Computed values

Ni<sub>2</sub>La<sub>2</sub>GeSi (space group P-6m2) by DFT-PBEsol => elastic stiffness coefficient c<sub>33</sub> 128.2 GPa, elastic stiffness coefficient c<sub>44</sub> 32.17 GPa, ν (Hill average) 0.363, longitudinal wave speed c<sub>L</sub> in a polycrystal 4.482 km s⁻¹, v<sub>t</sub> (polycrystal) 2.080 km s⁻¹, θ<sub>D</sub> from the mean sound velocity 256.1 K
Al<sub>3</sub>CuRu<sub>2</sub> (space group P4/mmm) by DFT-PBEsol => elastic stiffness coefficient c<sub>33</sub> 316.3 GPa, elastic stiffness coefficient c<sub>44</sub> 106.8 GPa, direction-averaged ω<sub>p</sub> 5.156 eV, in-plane Drude plasma frequency 5.677 eV, c-axis Drude plasma frequency 3.912 eV, ρ<sub>0λ</sub> averaged over transport directions 12.69 10⁻¹⁶ Ω m²
InBaBO<sub>3</sub>F<sub>2</sub> (space group P6<sub>3</sub>/m) by DFT-PBEsol => elastic stiffness coefficient c<sub>33</sub> 87.91 GPa, elastic stiffness coefficient c<sub>44</sub> 32.09 GPa, ν (Hill average) 0.303, longitudinal wave speed c<sub>L</sub> in a polycrystal 4.459 km s⁻¹, v<sub>t</sub> (polycrystal) 2.370 km s⁻¹, θ<sub>D</sub> from the mean sound velocity 334.2 K
ordered Sn<sub>0.5</sub>Ge<sub>3.5</sub>C (space group I-4m2) by DFT (LDA) => elastic stiffness coefficient c<sub>33</sub> 157.1 GPa, elastic stiffness coefficient c<sub>44</sub> 60.73 GPa, ν (Hill average) 0.273, empirically estimated Vickers hardness 7.369 GPa, longitudinal wave speed c<sub>L</sub> in a polycrystal 5.122 km s⁻¹, v<sub>t</sub> (polycrystal) 2.861 km s⁻¹
hcp Ru (space group P6<sub>3</sub>/mmc) by DFT-PBEsol => elastic stiffness coefficient c<sub>33</sub> 697.0 GPa, elastic stiffness coefficient c<sub>44</sub> 204.6 GPa, ν (Hill average) 0.247, longitudinal wave speed c<sub>L</sub> in a polycrystal 7.099 km s⁻¹, v<sub>t</sub> (polycrystal) 4.115 km s⁻¹, θ<sub>D</sub> from the mean sound velocity 573.6 K [observed: C33 624 GPa (hexagonal, single crystal, 298 K), C44 181 GPa, Poisson's ratio 0.25 (hcp, 298 K, annealed), longitudinal speed of sound 6.75 km/s (single crystal), transverse speed of sound 3740 m/s (hcp), Debye temperature 600 K (0 K)]
AlInCaTe<sub>4</sub> (space group P4/nbm) by DFT-PBEsol => elastic stiffness coefficient c<sub>33</sub> 71.00 GPa, elastic stiffness coefficient c<sub>44</sub> 15.02 GPa, maximum zone-centre phonon frequency ω<sub>max</sub> of the modelled cell 320.5 cm-1, ν (Hill average) 0.266, longitudinal wave speed c<sub>L</sub> in a polycrystal 3.073 km s⁻¹, v<sub>t</sub> (polycrystal) 1.735 km s⁻¹
CsGeO6I (space group P312) by DFT-PBEsol => elastic stiffness coefficient c<sub>33</sub> 63.25 GPa, elastic stiffness coefficient c<sub>44</sub> 13.09 GPa, ν (Hill average) 0.299, longitudinal wave speed c<sub>L</sub> in a polycrystal 4.455 km s⁻¹, v<sub>t</sub> (polycrystal) 2.386 km s⁻¹, θ<sub>D</sub> from the mean sound velocity 310.1 K
Sn<sub>2</sub>Mg<sub>2</sub>Sr (space group I4/mmm) by DFT-HSE06 => elastic stiffness coefficient c<sub>33</sub> 84.67 GPa, elastic stiffness coefficient c<sub>44</sub> 21.85 GPa, ν (Hill average) 0.263, longitudinal wave speed c<sub>L</sub> in a polycrystal 4.081 km s⁻¹, v<sub>t</sub> (polycrystal) 2.313 km s⁻¹, θ<sub>D</sub> from the mean sound velocity 251.5 K
Pt<sub>3</sub>Nb<sub>2</sub> (space group I4/mmm) by DFT-PBEsol => elastic stiffness coefficient c<sub>33</sub> 416.8 GPa, elastic stiffness coefficient c<sub>44</sub> 138.4 GPa, ν (Hill average) 0.304, longitudinal wave speed c<sub>L</sub> in a polycrystal 5.012 km s⁻¹, v<sub>t</sub> (polycrystal) 2.658 km s⁻¹, θ<sub>D</sub> from the mean sound velocity 353.4 K
Cu<sub>2</sub>TiZrSi<sub>4</sub> (space group P4mm) by DFT-PBEsol => elastic stiffness coefficient c<sub>33</sub> 206.9 GPa, elastic stiffness coefficient c<sub>44</sub> 120.6 GPa, ν (Hill average) 0.228, longitudinal wave speed c<sub>L</sub> in a polycrystal 7.018 km s⁻¹, v<sub>t</sub> (polycrystal) 4.166 km s⁻¹, θ<sub>D</sub> from the mean sound velocity 566.7 K
Ga<sub>4</sub>SrBa<sub>3</sub>Si<sub>4</sub> (space group P-6m2) by DFT-HSE06 => elastic stiffness coefficient c<sub>33</sub> 84.94 GPa, elastic stiffness coefficient c<sub>44</sub> 39.13 GPa, maximum zone-centre phonon frequency ω<sub>max</sub> of the modelled cell 360.4 cm-1, enthalpy of mixing ΔH<sub>mix</sub> from the P-6m2 end members SrGaSi and BaGaSi 5.923 meV per atom, ν (Hill average) 0.187, longitudinal wave speed c<sub>L</sub> in a polycrystal 4.851 km s⁻¹
MgLaNi2P2 (space group P-3m1) by DFT-HSE06 => elastic stiffness coefficient c<sub>33</sub> 175.3 GPa, elastic stiffness coefficient c<sub>44</sub> 69.76 GPa, ν (Hill average) 0.274, longitudinal wave speed c<sub>L</sub> in a polycrystal 5.953 km s⁻¹, v<sub>t</sub> (polycrystal) 3.320 km s⁻¹, θ<sub>D</sub> from the mean sound velocity 438.4 K